First-principles data

hexagonal diamond tin by DFT-PBEsol (remark: without LO-TO splitting) -> highest-frequency Γ mode without LO–TO splitting 188 1/cm [experimental value: Sn (beta-Sn, body-centred tetragonal, I41/amd): highest zone-centre phonon 125.1 cm⁻¹ (300 K, Raman scattering)]
rock-salt GaN (Fm-3m) by GFN1-xTB (tight binding) (remark: without LO-TO splitting) -> highest-frequency Γ mode without LO–TO splitting 106 1/cm [experimental value: GaN (F-43m): highest zone-centre phonon 552 cm⁻¹]
GeSiC2 (P3m1), +3.6% (11-20) biaxial strain by DFT-PBE (remark: without LO-TO splitting) -> highest-frequency Γ mode without LO–TO splitting 702 1/cm
β-silicon nitride (P63/m) by vdW-DF-cx (remark: without LO-TO splitting) -> highest-frequency Γ mode without LO–TO splitting 1034 1/cm [experimental value: highest zone-centre phonon 1045 cm⁻¹ (beta, ceramic, 300 K, micro-Raman)]